Formula, Space group, Case, Method, Remark, Result, experiment
HfZrTi2O8, "Pm, monoclinic", -2% axial strain in the [001] direction, DFT (PBEsol), -, strain-induced change in total energy 0.997 meV/atom; uniaxial stress (tension positive) -0.776 GPa, -
ordered W0.5Mo0.5Se2, "P-3m1, trigonal", -, rVV10, -, bulk modulus K 51 GPa, -
Cd2PI, "R3m, rhombohedral", under biaxial strain of -0.5% in the (0001) plane, PET-OMat-S+D3(BJ) (machine-learned potential), without LO-TO splitting, top zone-centre optical mode 305 1/cm, -
indium(III) arsenide, -, -, PBEsol0, -, theoretical VBM–CBM gap 0.70 eV, band gap 0.36 eV (zinc blende)
Zr2SnTiO8, "I-42m, tetragonal", -, DFT (PBE), -, frequency of the lowest Γ-point optical mode (negative values denote imaginary frequencies) 82.53 1/cm, -
ordered W0.5Mo0.5N, "P-3m1, trigonal", -, PET-OMat-S (machine-learned potential), -, polycrystalline shear modulus in the Voigt-Reuss-Hill approximation 220.9 GPa; VRH-averaged elastic modulus E 547.8 GPa; single-crystal elastic constant C11 566.1 GPa; single-crystal elastic constant C12 224.7 GPa; single-crystal elastic constant C13 216.5 GPa; single-crystal elastic constant C33 731.8 GPa, -
Mn2FeNi, P2/m, +0.8% biaxial strain in the (001) plane, MEAM (force field), -, mean atomic volume 12.0 Å^3/atom, -
ordered Sc0.5Al0.5N, "P-4m2, tetragonal", -, DFT (PBE), -, mass density 3.302 g/cm^3; average nearest-neighbor distance 1.981 angstrom; lattice parameter a 3.278 angstrom; c-axis length 4.679 angstrom; average of the 4 shortest interatomic distances from the Sc site 2.085 angstrom, -
thorium dodecaboride, "Fm-3m, cubic", -, SevenNet-l3i5 (machine-learned potential), -, frequency of the lowest Γ-point optical mode (negative values denote imaginary frequencies) 157.4 1/cm, -
PtPdGe2, "Pmc21, orthorhombic", -, rSCAN, -, D(E) averaged from about 0.2 eV below to about 0.2 eV above EF 0.250 states/eV per atom, -
Sr3MgPtO6, "R-3c, rhombohedral", -2.4% axial strain in the [1-100] direction, DFT (PBE), -, lattice parameter a 9.576 angstrom; c-axis length 11.28 angstrom; mass density 6.329 g/cm^3; average nearest-neighbor distance 2.176 angstrom; shortest Sr–neighbor distance in the first coordination shell 2.457 angstrom; first-shell Sr bond distance (max.) 2.760 angstrom, "unstrained Sr3MgPtO6 (R-3c): a = 9.643, c = 11.111 Å (293 K, diffraction)"
Ca2FeO2Cl2, "I4/mmm, tetragonal", -, MACE-MPA-0 (machine-learned potential), -, mean atomic volume 16.8 Å^3/atom, -
iron orthotantalate, "P21/c, monoclinic", -1.2% axial strain in the [100] direction, DFT (PBE), -, largest atomic spin magnetic moment 3.831 μ_B; strain-induced change in total energy 1.007 meV/atom; uniaxial stress (tension positive) -2.100 GPa, "unstrained FeTaO4 (P42/mnm): ordered moment 2.96 μB (for Fe, 77 K)"
TaGe2Sb, "R3m, rhombohedral", under biaxial strain of +1% in the (0001) plane, DFT (PBEsol), -, D(E) averaged from about 0.2 eV below to about 0.2 eV above EF 0.536 states/eV per atom; average Fermi velocity 3.815 10⁵ m/s; strain-induced change in total energy 1.333 meV/atom; direction-averaged in-plane stress σip (positive for tension) 1.233 GPa, -
Sn3ZrSe8, "P-3m1, trigonal", -, MACE-MPA-0+D3(BJ) (machine-learned potential), without LO-TO splitting, top zone-centre optical mode 228 1/cm, -
AlGa2P2As, "Imm2, orthorhombic", -, GFN1-xTB (tight binding), -, mean atomic volume 22.3 Å^3/atom, -